{"compound": "W2Nb3C5", "space_group": "P-6m2", "method": "DFT-HSE06", "computed energy band gap [eV]": 0.00}
{"compound": "Ag2AlBS4", "space_group": "I-4", "system": "+1.5% biaxial strain in the (001) plane, other dimensions held", "method": "DFT-PBEsol", "computed energy band gap [eV]": 1.88}
{"compound": "Ni3In2Se2", "space_group": "R-3m", "system": "biaxially strained by -1.5% in the (11-20) plane", "method": "PBEsol+DMFT", "computed energy band gap [eV]": 0.00}
{"compound": "Ca2SnSe3", "space_group": "P-3m1", "system": "on the lattice of Ca2SnS3", "method": "DFT-HSE06", "computed energy band gap [eV]": 1.68}
{"compound": "LiCuGa2Se4", "space_group": "I-42m", "system": "+0.5% uniaxial strain along [100]", "method": "AM05", "computed energy band gap [eV]": 0.55}
{"compound": "SnPS3", "space_group": "R-3", "method": "optB86b-vdW", "computed energy band gap [eV]": 1.50}
{"compound": "PtCuPSe2", "space_group": "Cmc21", "method": "DFT-HSE06", "remark": "doubtful", "computed energy band gap [eV]": 0.31}
{"compound": "BiSb3S4Te2", "space_group": "Cm", "method": "DD-RSH-CAM", "computed energy band gap [eV]": 0.88}
{"compound": "AlB4As5", "space_group": "R3m", "method": "DFT-HSE06", "computed energy band gap [eV]": 0.58}
{"compound": "YClIBr", "space_group": "C2", "method": "SCAN", "computed energy band gap [eV]": 3.73}
{"compound": "Y2Ir2Ag", "space_group": "Immm", "method": "DFT-HSE06", "computed energy band gap [eV]": 0.00}
{"compound": "KTlCu2BrCl3", "space_group": "P1", "method": "DFT-PBEsol", "computed energy band gap [eV]": 2.50}
{"compound": "quaternary Heusler MnCoNiSn", "space_group": "F-43m", "method": "DFT-HSE06", "computed energy band gap [eV]": 0.00}
{"compound": "ordered Sc0.5In0.5N", "space_group": "Pmmn", "method": "revPBE0+SOC", "computed energy band gap [eV]": 3.65}
{"compound": "Hf2PtS6", "space_group": "P-3m1", "system": "+2% uniaxial strain along [11-20], other dimensions held", "method": "HSE06+D3", "computed energy band gap [eV]": 1.55}
{"compound": "SrC2N2Se2", "space_group": "C2/c", "system": "using the CaC2N2Se2 cell parameters", "method": "evGW0@r2SCAN", "computed energy band gap [eV]": 5.61}
{"compound": "K2NaLiSe2", "space_group": "P-4m2", "method": "AK13", "computed energy band gap [eV]": 5.78}
{"compound": "ordered CdS0.75Te0.25", "space_group": "P3m1", "method": "HLE16", "computed energy band gap [eV]": 1.13}
{"compound": "Mg6S5Se", "space_group": "C2/m", "method": "LAK", "computed energy band gap [eV]": 3.45}
{"compound": "NaBrF2", "space_group": "P63/mmc", "system": "under an applied pressure of 8 GPa", "method": "DFT-HSE06", "computed energy band gap [eV]": 2.64}
{"compound": "L10 NiPd", "space_group": "P4/mmm", "method": "r2SCAN+SOC", "computed energy band gap [eV]": 0.00}
{"compound": "TeO3", "space_group": "R-3c", "system": "-1.5% uniaxial strain along [0001]", "method": "GLLB-SC", "computed energy band gap [eV]": 3.20, "experiment": "unstrained TeO3 (R-3c): optical gap = 3.1 eV (at an unstated temperature, by diffuse reflectance)"}
{"compound": "GaBr2I", "space_group": "P-1", "system": "under an applied pressure of 2 GPa", "method": "TASK", "computed energy band gap [eV]": 3.52}
{"compound": "rutile SnO2", "space_group": "P42/mnm", "system": "-3.6% biaxial strain in the (100) plane", "method": "r2SCAN0", "computed energy band gap [eV]": 4.89, "experiment": "unstrained SnO2 (P42/mnm): band gap = 3.5 eV (approximate)"}